Computed values

AlMg6Sn [P4/mmm, #123] by PBEsol -> near-Fermi-level density of states (DOS, window half-width ≈ 0.2 eV) 0.423 states/eV per atom
CoPt [Pmma, #51], at 20 GPa by LDA (VWN) -> near-Fermi-level density of states (DOS, window half-width ≈ 0.2 eV) 1.019 states/eV per atom, mean Fermi speed 3.330 10⁵ m/s, near-EF spin polarization -50.02 %, maximum local spin moment 1.752 μB; vs observed: CoPt (P4/mmm) at ambient pressure: ordered moment 1.7 μB (powder, for Co, neutron diffraction)
AgPt [Pm-3m, #221] by WC -> near-Fermi-level density of states (DOS, window half-width ≈ 0.2 eV) 1.224 states/eV per atom, mean Fermi speed 3.170 10⁵ m/s
Co3Cu2Ru2 [C2/m, #12], in the unit cell of Co3Ni2Cu2 by HSE06 -> near-Fermi-level density of states (DOS, window half-width ≈ 0.2 eV) 0.363 states/eV per atom, near-EF spin polarization 19.92 %, maximum local spin moment 2.054 μB
Ge2Pd2PtSiTi3 [Amm2, #38] by LDA -> near-Fermi-level density of states (DOS, window half-width ≈ 0.2 eV) 0.528 states/eV per atom
half-Heusler AuDyPb by PBEsol+U -> near-Fermi-level density of states (DOS, window half-width ≈ 0.2 eV) 2.645 states/eV per atom, mean Fermi speed 0.476 10⁵ m/s, near-EF spin polarization -94.18 %, maximum local spin moment 4.779 μB
CdO [Fm-3m] by optB88-vdW -> near-Fermi-level density of states (DOS, window half-width ≈ 0.2 eV) 0.261 states/eV per atom, mean Fermi speed 2.163 10⁵ m/s
CoMo2Ni2Si4 [P3m1, #156] by HSE06 -> near-Fermi-level density of states (DOS, window half-width ≈ 0.2 eV) 0.310 states/eV per atom
AlNb3 [P4/mmm, #123] by PBEsol -> near-Fermi-level density of states (DOS, window half-width ≈ 0.2 eV) 0.673 states/eV per atom
MoS2Se4Ta2 [P3m1, #156] by vdW-DF2 -> near-Fermi-level density of states (DOS, window half-width ≈ 0.2 eV) 0.635 states/eV per atom
NbS [P-6m2], +2.25% biaxial strain in the (0001) plane, other dimensions held by rSCAN -> near-Fermi-level density of states (DOS, window half-width ≈ 0.2 eV) 0.661 states/eV per atom, mean Fermi speed 5.316 10⁵ m/s
BiSSbTe2 [Cm, #8] by LAK -> near-Fermi-level density of states (DOS, window half-width ≈ 0.2 eV) 0.077 states/eV per atom
AgNiPd4Sn2 [Pmmm, #47] by LDA -> near-Fermi-level density of states (DOS, window half-width ≈ 0.2 eV) 0.472 states/eV per atom
S3Sn2Te [P3m1, #156], under uniaxial strain of +3% in the [1-100] direction by SCAN -> near-Fermi-level density of states (DOS, window half-width ≈ 0.2 eV) 0.233 states/eV per atom
Cu3SbSe4 [I-42m], -2.25% biaxial strain in the (110) plane, other dimensions held by PBEsol -> near-Fermi-level density of states (DOS, window half-width ≈ 0.2 eV) 0.286 states/eV per atom, E(ε) − E(0) 11.70 meV atom⁻¹, mean in-plane stress (negative in compression) -3.824 GPa
Sb4Sc5Se [I4/m, #87] by HSE06 -> near-Fermi-level density of states (DOS, window half-width ≈ 0.2 eV) 0.205 states/eV per atom
PPtRu [F-43m, #216] by WC -> near-Fermi-level density of states (DOS, window half-width ≈ 0.2 eV) 0.349 states/eV per atom, mean Fermi speed 8.340 10⁵ m/s
In2B2N3P [R3m] by r²SCAN+rVV10 (remark: doubtful: the average over energy may be far from the value at the Fermi level itself, and can even change the other way) -> near-Fermi-level density of states (DOS, window half-width ≈ 0.2 eV) 0.214 states/eV per atom
N3NbTaV [P3m1, #156] by r2SCAN -> near-Fermi-level density of states (DOS, window half-width ≈ 0.2 eV) 0.082 states/eV per atom
AuPt2Sn4 [R-3m, #166] by r²SCAN-L -> near-Fermi-level density of states (DOS, window half-width ≈ 0.2 eV) 0.331 states/eV per atom
Au6HfMn [C2/m, #12] by optB88-vdW -> near-Fermi-level density of states (DOS, window half-width ≈ 0.2 eV) 0.431 states/eV per atom, near-EF spin polarization -17.45 %, maximum local spin moment 3.938 μB
Cl6RhSr [R-3m, #166] by BEEF-vdW -> near-Fermi-level density of states (DOS, window half-width ≈ 0.2 eV) 0.713 states/eV per atom, near-EF spin polarization -85.41 %, maximum local spin moment 0.559 μB
Ir5Ru4 [I4/mmm, #139] by HSE06 -> near-Fermi-level density of states (DOS, window half-width ≈ 0.2 eV) 0.691 states/eV per atom, arithmetic mean of the Voigt and Reuss shear moduli 267.1 GPa, E_Hill 650.4 GPa, c11 764.9 GPa, c12 141.6 GPa, c13 246.2 GPa
Co4PtAl5 [P4/mmm], -0.8% biaxial strain in the (001) plane by PBEsol -> near-Fermi-level density of states (DOS, window half-width ≈ 0.2 eV) 0.325 states/eV per atom, E(ε) − E(0) 1.338 meV atom⁻¹, mean in-plane stress (negative in compression) -2.287 GPa
PSiZr3 [Cmcm, #63] by PBEsol -> near-Fermi-level density of states (DOS, window half-width ≈ 0.2 eV) 0.683 states/eV per atom, arithmetic mean of the Voigt and Reuss shear moduli 44.29 GPa, E_Hill 118.8 GPa, polycrystalline Poisson's ratio ν (Hill average) 0.342, polycrystalline longitudinal elastic wave velocity vl 5.656 km s⁻¹, polycrystalline shear wave velocity 2.773 km s⁻¹
PbGe3 [P3m1] by r2SCAN -> near-Fermi-level density of states (DOS, window half-width ≈ 0.2 eV) 0.306 states/eV per atom
CoIrNiTa [Pmmm, #47] by r2SCAN -> near-Fermi-level density of states (DOS, window half-width ≈ 0.2 eV) 0.317 states/eV per atom, mean Fermi speed 4.196 10⁵ m/s, near-EF spin polarization -49.94 %, maximum local spin moment 1.026 μB, μ_orb of the most magnetic element 0.071 μB
Ni3Si [Pm-3m, #221], shear strain of +1.2% between the [110] and [001] directions by PBEsol -> near-Fermi-level density of states (DOS, window half-width ≈ 0.2 eV) 0.552 states/eV per atom, mean Fermi speed 1.504 10⁵ m/s, E(ε) − E(0) 0.695 meV atom⁻¹, shear stress σs 1.775 GPa
Cu4Ge3Sr [P4/mmm, #123], in the unit cell of SrAg4Ge3 by SCAN+rVV10 -> near-Fermi-level density of states (DOS, window half-width ≈ 0.2 eV) 0.448 states/eV per atom
InYZn [C2/m, #12] by r2SCAN -> near-Fermi-level density of states (DOS, window half-width ≈ 0.2 eV) 0.638 states/eV per atom
CrNiPdPt [P2/m, #10] by WC (remark: not the ground state) -> near-Fermi-level density of states (DOS, window half-width ≈ 0.2 eV) 1.373 states/eV per atom, mean Fermi speed 2.670 10⁵ m/s, near-EF spin polarization 39.86 %, maximum local spin moment 2.846 μB
B2 AlRe, in the unit cell of MnAl by r2SCAN -> near-Fermi-level density of states (DOS, window half-width ≈ 0.2 eV) 0.994 states/eV per atom, mean Fermi speed 5.893 10⁵ m/s